formula & symmetry & theory & volume [Å³ per atom] & experimental value \\
\hline
orthorhombic Ru3Ni & Cmc21 & PBE & 13 & - \\
zinc-blende tin carbide & - & PET-OMat-S (machine-learned potential) & 16 & - \\
cubic sulfur (S) & Pm-3m & rev-vdW-DF2 & 17 & S (Fddd): volume = 25.32 Å³/atom (diffraction) \\
hexagonal Mn3Ga & P63/mmc & LDA & 11 & - \\
monoclinic BiInSe3 & P21/m & PET-OMat-S+D3(BJ) (machine-learned potential) & 27 & - \\
monoclinic HfMoAs4 & Cm & PET-MAD-S 1.6 (machine-learned potential) & 19 & - \\
phenacite-type germanium nitride & - & MACE-MPA-0 (machine-learned potential) & 13 & - \\
rhombohedral ordered PbS0.5Se0.5 & R-3m & PET-MAD-S 1.6 (machine-learned potential) & 28 & - \\
cubic Cd4S3O & Pm-3m & PBEsol & 18 & - \\
orthorhombic SbNbO4 & Pmn21 & MACE-MPA-0+D3(BJ) (machine-learned potential) & 16 & SbNbO4 (Pna21): volume = 13.47 Å³/atom (diffraction) \\
Sc2AlInN4 & Pmmm & r2SCAN & 11 & - \\
tetragonal TiVO4 & I-4m2 & PBE & 11 & - \\
B2 W0.5Mo0.5 & - & PBE & 16 & - \\
zinc-blende Si0.5Ge0.5 & F-43m & PBEsol & 21 & - \\
orthorhombic ordered Mg0.5Cd0.5AlInS4 & Imm2 & PET-OMAD-S (machine-learned potential) & 21 & - \\
HfTiGe2Si2 & F222 & PBEsol & 16 & - \\
hexagonal TiGeO4 & P63mc & MACE-MPA-0 (machine-learned potential) & 23 & - \\
monoclinic Cd4Zn2SeSTe4 & C2 & LDA & 28 & - \\
beta-iron monoboride & - & PBEsol & 8 & volume = 8.23 Å³/atom (300 K, diffraction) \\
hexagonal AgCuGa2O4 & P-6m2 & SevenNet-0+D3(BJ) (machine-learned potential) & 12 & - \\
trigonal CSi3 & P3m1 & r2SCAN & 15 & - \\
ZnCdSeTe & Cm & r2SCAN & 29 & - \\
monoclinic ordered Ta0.5Nb0.5WSe3.5Te0.5 & Cm & LDA & 21 & - \\
orthorhombic TiPdSi2 & Pmc21 & PBEsol & 14 & - \\
monoclinic ordered Mg0.5Zn0.5O & Cm & rigid-ion Morse (force field) & 12 & - \\
monoclinic Hf6NbVN8 & P2/m & PBEsol & 11 & - \\
monoclinic ordered Ba0.5Sr0.5TeO3 & Pm & WC & 17 & - \\
monoclinic Al5InP4As2 & Cm & PBE & 23 & - \\
tetragonal ordered Hf0.5Zr0.5SiO4 & I-4m2 & PBEsol & 11 & - \\
HfSi & P63/mmc & PBEsol & 19 & HfSi (Pnma): volume = 16.97 Å³/atom (diffraction) \\
monoclinic TaWSe4 & C2/m & PBE+D3(BJ) & 21 & - \\
orthorhombic calcium plumbate (Ca2PbO4) & Pbam & PBE & 14 & volume = 13.73 Å³/atom (diffraction) \\